Computed values

Compound & Symmetry & Case & measured & Functional & Remark & Result \\
\hline
Co & #225 & - & Co (cubic close-packed (fcc), nanocrystalline, Fm-3m): ordered moment = 1.8 μB (film, 21.6 nm, for Co, 300 K, SQUID magnetometry) & PW91 & - & DOS within ~0.4 eV of EF 1.161 states/eV per atom; DOS spin polarization near EF -66.56 %; maximum spin magnetic moment on a single atom 1.662 Bohr magnetons \\
YInGa2O6 & R3 & - & - & SevenNet-l3i5+D3(BJ) (machine-learned potential) & - & mean atomic volume 11.8 Å^3/atom \\
MgCdSe2 & I-42d & (110) surface, 10.6 Å film & - & RPBE & - & valence band maximum below the vacuum level 5.90 eV \\
ScAlGa & Imma & - & - & PBE & - & DOS within ~0.4 eV of EF 0.503 states/eV per atom \\
Rb2SiBrI5 & #107 & - & - & PBE & - & theoretical lowest direct bandgap 0.234 eV \\
NbVO5 & #8 & (010) slab, 3.7 Å thick film & - & PBEsol & - & valence band maximum below the vacuum level 6.85 eV \\
PtS2 & P-3m1 & sheet, 1 layer & - & LDA & - & electron effective mass m* 0.37 m_e \\
Si2SbAs3O14 & #143 & - & - & r2SCAN & - & mean atomic volume 13.3 Å^3/atom \\
Ga2AlAs3 & #156 & (11-20) slab, 6.0 Å thick film & - & WC & doubtful: it includes the strain energy of another functional's geometry & surface energy σ 0.80 J/m^2 \\
Fe3Co10Ni & #156 & - & - & MEAM (force field) & - & elastic stiffness coefficient c44 72.06 GPa \\
AuPb2 & I4/mcm & - & volume = 25.13 Å³/atom (diffraction) & RPBE & - & mean atomic volume 27.8 Å^3/atom \\
MoW2Se3Te3 & #8 & - & - & LDA & - & theoretical electronic band gap 0.79 eV \\
ZrTi3VN5 & I4mm & - & - & PBE & - & theoretical electronic band gap 0.00 eV \\
ordered AlP0.5As0.5 & #156 & (11-20) slab, 7.9 Å thick film & - & HSE06@PBE & - & electron affinity χ 3.56 eV \\
ZnSnSe2 & #6 & point defect Sb_Sn, 1 out of 8 & - & PBEsol & - & cell length a 4.006 angstrom; b-axis length 4.060 angstrom; unit-cell parameter c 6.544 angstrom; ⟨d⟩ from the doped site to its 8 NNs 3.253 angstrom; relative change in volume per atom -0.755 % \\
HfGeTe4 & Cmc21 & (110) surface, 3.8 Å film & - & PBE & - & average nearest-neighbor distance 2.695 angstrom; separation of the film's two opposite outermost atomic planes 4.444 angstrom; smallest interatomic separation 2.622 angstrom \\
HfNbC2 & P-6m2 & - & - & r2SCAN & - & cell length a 3.196 angstrom; unit-cell parameter c 5.320 angstrom; calculated density 10.42 g/cm^3; average nearest-neighbor distance 2.262 angstrom; smallest interatomic separation 2.248 angstrom \\
monoclinic ZrO2 & - & - & volume = 11.74 Å³/atom (diffraction) & rigid-ion Morse (force field) & - & mean atomic volume 11.8 Å^3/atom \\
NaYBi & #139 & point defect Mg_Bi, 25% Mg doping & - & PBEsol & - & DOS within ~0.4 eV of EF 0.639 states/eV per atom \\
Pd2AgSn2 & #156 & (11-20) slab, 4.4 Å thick film & - & PBE & - & vacuum work function 4.53 eV \\
HfZrTiGeO8 & #82 & point defect H_i^{0}, 24-atom cell, chemical potentials of the pure elements & - & r2SCAN & doubtful: it includes the strain energy of another functional's geometry & formation energy E_f 2.19 eV \\
SnC3Si8 & Cm & - & - & PBEsol & - & mean atomic volume 15.5 Å^3/atom \\
TiTaSi2 & #71 & +1% biaxial strain in the (010) plane, indexed on the ordered cell & - & PBE & - & cell length a 3.607 angstrom; b-axis length 4.503 angstrom; unit-cell parameter c 7.595 angstrom \\
NbS2 & - & sheet & - & PBEsol & - & vacuum work function 6.11 eV \\